DFT results

Within r2SCAN, trigonal H6LiNa2Rh in P-3m1, trigonal (biaxially strained by +1.6% in the (0001) plane) is found to have a volume of 11.9 Å³/atom.
Within PBEsol, tetragonal MoPd4 in I4/m, tetragonal is found to have a volume of 14.5 Å³/atom.
triclinic O9YZr4 in P1, triclinic (at a pressure of 7.5 GPa) was studied in HSE06, where its volume equals 11.7 Å³/atom.
Within r²SCAN+SOC, hexagonal Al2Hf6Pt in P-62m, hexagonal (biaxially strained by -3% in the (11-20) plane) is found to have a volume of 19.4 Å³/atom.
tetragonal B5N4P in I-4, tetragonal (uniaxial strain ε = +1.6% along [001]) was studied in PET-OMat-S (machine-learned potential), where its volume equals 7.1 Å³/atom.
Within PBEsol, tetragonal CdSe5Sn4 in I4/m, tetragonal is found to have a volume of 25.6 Å³/atom.
Within PET-OMat-S (machine-learned potential), cubic GaRhRuSc in F-43m, cubic is found to have a volume of 15.2 Å³/atom.
triclinic Ag2S2SeSiTeZn in P1, triclinic was studied in PBEsol, where its volume equals 22.8 Å³/atom.
Within SCAN+rVV10, monoclinic Al6As4GaP3 in C2/m, monoclinic is found to have a volume of 17.2 Å³/atom.
Within PBEsol, tetragonal In2N4SiZn in I-42m, tetragonal is found to have a volume of 12.7 Å³/atom.
Within r2SCAN, In4P2AsSb in P-42m is found to have a volume of 28.6 Å³/atom.
Within TM, tetragonal LaLuNb2S8 in I-4, tetragonal is found to have a volume of 23.1 Å³/atom.
tetragonal AlZr2 in I4/mcm, tetragonal was studied in HSE06, where its volume equals 21.0 Å³/atom.
monoclinic BiLa3S3 in C2/m, monoclinic was studied in r²SCAN+D3(BJ)-ATM, where its volume equals 33.8 Å³/atom.
brownmillerite barium indate was studied in MACE-MPA-0 (machine-learned potential), where its volume equals 17.8 Å³/atom. In experiments on it, the volume is 16.97 Å³/atom (diffraction).
monoclinic B4NiW3 in Cm, monoclinic was studied in r²SCAN+rVV10, where its volume equals 9.9 Å³/atom.